How well do first-principles methods describe Ba5In4Bi5 (P4nc)?

Debye temperature
- calculated, r2SCAN+rVV10: 139 K
- measured: 134 K (tetragonal, noncentrosymmetric, single crystal, calorimetric, specific heat)

Band gap
- calculated, DFT-r2SCAN: 0.00 eV
- calculated, r2SCAN+rVV10: 0.00 eV
- measured: 0 eV (a metal, no gap)